DFT results

Pb2ZnSSe2 [P3m1] / DFT-LDA (remark: doubtful: it includes the strain energy of another functional's geometry) / formation energy -0.4 eV/atom
Ta₃S₂ [I4/mmm] / HSE06+D3(BJ) (remark: doubtful: this method may have relaxed the cell to another structure than the given one) / lowest optical phonon at the zone centre (negative if imaginary) 83.58 cm⁻¹
B4N3As [P3m1], +1.2% biaxial strain in the (0001) plane / GGA-PBEsol / phonon-limited resistivity at 300 K 68 μΩ cm
AgZnGe [F4̄3m] / vdW-DF3-opt1 / lowest optical phonon at the zone centre (negative if imaginary) 118.3 cm⁻¹
ordered ZrS₀.₅SeTe₀.₅ [P3m1], at the lattice parameters of Sn₂SSe₂Te / HISS / computed smallest direct gap 1.051 eV
Ca₂Ga₃Ge [Cm] / HSE06 hybrid DFT / density of states within about 0.2 eV of the Fermi level 0.304 states/eV per atom
Ba2Ag2SeTeF2 [P4mm] / PBEsol+D3(BJ) / formation energy -2.1 eV/atom
Te [P3121] / r2SCAN meta-GGA (remark: without LO-TO splitting) / highest zone-center phonon frequency 142 cm-1; vs observed: highest zone-centre phonon = 141 cm⁻¹ (Raman at room temperature)